First-principles data

## ThSi2-type barium digermanide
rev-vdW-DF2 results
lattice parameter along the a axis: 4.764 Å
c: 14.791 Å
expt.: a = 4.769, c = 14.737 Å (diffraction)

## Mn2Sc Laves phase
r2SCAN+D4 results
magnetization M: 0.02 μB/atom

## cubic V4GaSe8
DFT-PBE results
heat of formation: -0.74 eV/atom

## cubic BaF2 (Fm-3m)
vdW-DF-cx results
calculated band gap: 6.96 eV
expt.: band gap 10.5 eV

## C15 V2Ta
DFT-PBE results
lattice parameter along the a axis: 7.132 Å
expt.: a = 7.16 Å (diffraction)

## molybdenum pentafluoride (C2/m)
DFT (LDA) results
calculated band gap: 0.00 eV

## γ-copper(I) bromide (F-43m), structure from r2SCAN relaxation
AFQMC, under hydrostatic pressure results
remark: in a supercell of 8 atoms, carried to the infinite crystal by the RPA
K0: 47 GPa
expt.: bulk modulus 36.6 GPa (powder, high-pressure neutron diffraction)

## rocksalt rubidium iodide, geometry optimized at the r²SCAN+rVV10 level
r2SCAN+rVV10 with independent particles and r2SCAN+rVV10's gap, at long wavelengths results
refractive index (RI): 1.73
optical anisotropy Δn: 0.000
expt.: refractive index 1.62 (wavelength region 1-8 um, derived from dielectric constant)

## AlInP2 (I-42d), structure from r2SCAN relaxation
an optimally tuned hybrid with spin-orbit coupling results
calculated minimum direct band gap: 2.50 eV
expt.: Al0.5In0.5P (alloy, F-43m): smallest direct gap 2.69 eV (film, 5 K)

## IrZr (Pm-3m)
r2SCAN+rVV10 results
heat of formation: -0.83 eV/atom

## alpha-niobium dioxide (I41/a)
DFT (LDA) results
C33: 426 GPa
C44: 87.0 GPa
C66: 49.3 GPa
expt.: C33 388 GPa (low-temperature phase (distorted rutile), at low temperature), C44 94 GPa (295 K, ultrasonic velocities), C66 57 GPa (single crystal, 293 K)

## CsCl-type CsI (Pm-3m), on the r2SCAN+rVV10 structure
DD-RSH-CAM with spin-orbit coupling results
calculated minimum direct band gap: 6.09 eV
expt.: band gap 6.2 eV

## tolbachite (CuCl2) (C2/m)
DFT (LDA) results
volume per atom: 19.2 Å^3/atom
expt.: volume 21.92 Å³/atom (diffraction)

## Hg6Cs2S7 (P42nm)
AM05 results
volume per atom: 27.7 Å^3/atom
expt.: volume 27.62 Å³/atom (215 K, diffraction)

## monoclinic lanthanum dititanate
r2SCAN+D3 results
lattice parameter along the a axis: 7.775 Å
lattice parameter b: 5.540 Å
c: 13.004 Å
β: 98.62 deg
expt.: a = 7.809, b = 5.546, c = 13.014 Å (powder diffraction, on the paper's own axes)

## uranium diarsenide (P4/nmm)
PBE0 results
spin moment at the U site: 1.94 μB
expt.: ordered moment 1.6 μB (for U, 4.2 K)

## iron(II) iodide (P-3m1)
optB86b-vdW results
spin moment at the Fe site: 3.40 μB
expt.: ordered moment 3.7 μB (CdI2 type, for Fe)

## full-Heusler SnTiRu2
r2SCAN+D4 results
heat of formation: -0.67 eV/atom

## rubidium tetrachloroaurate (C2/c)
DFT-HSE06 results
heat of formation: -1.02 eV/atom
expt.: formation enthalpy -614 kJ/mol (isoperibol solution calorimetry)

## smithsonite (zinc carbonate) (R-3c)
r2SCAN, Reuss's bound, as under hydrostatic pressure results
K0: 138 GPa
expt.: bulk modulus 124 GPa (compression equation of state)

## FeOCl (Pmmn)
LAK results
spin moment at the Fe site: 3.85 μB

## Sn2ZnK2Se6 (P4/ncc)
rVV10 results
lattice parameter along the a axis: 8.212 Å
c: 19.907 Å
expt.: a = 8.151, c = 19.57 Å (293 K, diffraction)

## Pb2VO8Se2Cl (P21)
DFT-PBE results
lattice parameter along the a axis: 8.604 Å
lattice parameter b: 5.372 Å
c: 11.009 Å
β: 112.46 deg
expt.: a = 8.333, b = 5.317, c = 10.71 Å (single crystal, 293 K, single-crystal X-ray diffraction, on the paper's own axes)

## D022 Pd3Ta
BLYP results
heat of formation: -0.44 eV/atom
expt.: formation enthalpy -144.4 kJ/mol (direct synthesis calorimetry at 1473 K)

## h-yttrium indium oxide
r2SCAN+D3 results
lattice parameter along the a axis: 6.271 Å
c: 12.244 Å
expt.: a = 6.273, c = 12.256 Å (powder X-ray diffraction)

## zincblende beryllium sulfide (F-43m)
revPBE results
volume per atom: 14.8 Å^3/atom

## ZnAs2 (P21/c)
RPBE results
volume per atom: 25.1 Å^3/atom
expt.: volume 23.29 Å³/atom (diffraction)

## Li2CdGeS4 (Pmn21)
r2SCAN+D4 results
volume per atom: 21.0 Å^3/atom
expt.: volume 21.10 Å³/atom (296 K, diffraction)

## V2AlC MAX phase (P63/mmc)
OFR2 results
heat of formation: -0.59 eV/atom
expt.: formation enthalpy -188 kJ/mol (give or take 0.037, at 298 K, from a reaction's equilibrium temperature)

## InTi2C MAX phase
vdW-DF2 results
remark: without LO-TO splitting
highest Γ-point phonon frequency: 567 cm⁻¹

## NiLu (Pnma)
DFT-PBE results
lattice parameter along the a axis: 6.971 Å
lattice parameter b: 4.066 Å
c: 5.353 Å

## niobium nitride (Fm-3m)
PBE0 results
volume per atom: 10.5 Å^3/atom
expt.: volume 10.52 Å³/atom (diffraction)